Simulation summary

revM06 gives ordered In$_{0.2}$Ga$_{0.8}$Sb (Imm2) a calculated band gap of 1.7 eV.
WC gives NbZn$_{2}$Sn (P4/mmm) a calculated band gap of 0.0 eV.
TM gives CuInHf2O6 (R3) a calculated band gap of 1.1 eV.
HSE06 predicts that CsLiTeBr$_{4}$Cl$_{2}$ (C2) (at 2 GPa) has a calculated band gap of 3.3 eV.
LDA predicts that ScOs$_{2}$Ge$_{2}$ (I4/mmm) has a calculated band gap of 0.0 eV.
HSE06 predicts that V$_{2}$W$_{3}$O$_{12}$ (Pbcn) has a calculated band gap of 2.5 eV.
HSE06 gives Ca$_{2}$MoSeO$_{8}$ (I$\bar{4}$) (+3.6% shear strain between [110] and [001]) a calculated band gap of 5.5 eV.
B3PW91 predicts that GeSe2 (I-42d) (on the lattice of GeS2) has a calculated band gap of 2.6 eV. Experiment gives unstrained GeSe2 (P21/c) a band gap of 2.74 eV (at an unstated temperature).
HSE06 gives AgPS (Pnma) a calculated band gap of 0.9 eV.
HSE06+D3 gives 1T-hafnium(IV) sulfide (+1% uniaxial strain along [0001]) a calculated band gap of 2.0 eV. As measured, unstrained HfS2 (P-3m1) has a band gap of 1.9 eV.
LDA gives Cr2MoS2Se4 (P3m1) a calculated band gap of 0.6 eV.
HSE06 gives MnAu (P4/mmm) (on the lattice of MnPd) a calculated band gap of 0.0 eV. As measured, unstrained MnAu (phase not stated) has a band gap of 0 eV (metallic, no gap).
HSE06 gives H$_{8}$NC$_{3}$Cl (P2$_{1}$/c) a calculated band gap of 7.0 eV.
PBEsol gives D022 VPt$_{3}$ (+1.5% biaxial strain in the (100) plane, other dimensions held) a calculated band gap of 0.0 eV.
GW (G0W0 from r²SCAN) gives C$_{28}$H$_{12}$F$_{4}$N$_{4}$O$_{2}$S$_{2}$ (P$\bar{1}$) (at 4 GPa) a calculated band gap of 1.2 eV.
HSE06 predicts that Ag₄AuCuNb₂Te₈ (I4̄m2, no. 119) has a calculated band gap of 1.7 eV.
HSE06+D3 predicts that C$_{6}$H$_{12}$N$_{2}$PdS$_{4}$ (P$\bar{1}$) (at 1.5 GPa) has a calculated band gap of 3.3 eV.
evGW0@r²SCAN gives LaYAl2O6 (P4/mmm) a calculated band gap of 5.0 eV.
r2SCAN predicts that CaZn$_{2}$O$_{3}$ (Immm) (at 20 GPa) has a calculated band gap of 2.1 eV.
r2SCAN gives MnNi (P4/mmm) (on the lattice of MnPd) a calculated band gap of 0.0 eV. In the lab, unstrained MnNi (L1_0, P4/mmm) shows a band gap of 0 eV (a metal, no gap).
BEEF-vdW gives Mg$_{2}$La$_{3}$Sn (Cmmm) (+1.2% uniaxial strain along [010]) a calculated band gap of 0.0 eV.
HSE06+D3(BJ) predicts that C$_{16}$H$_{8}$Br$_{8}$GaS$_{4}$Se$_{8}$ (C2/c) (+1% uniaxial strain along [001]) has a calculated band gap of 0.0 eV.
GFN1-xTB (tight binding) gives NbMoWSSe$_{5}$ (Cm) (+1.2% biaxial strain in the (001) plane) a calculated band gap of 0.0 eV.
HSE06+D3 gives C$_{4}$H$_{20}$B$_{4}$Cl$_{2}$N$_{2}$O$_{6}$ (P$\bar{1}$) (at 1 GPa) a calculated band gap of 5.4 eV.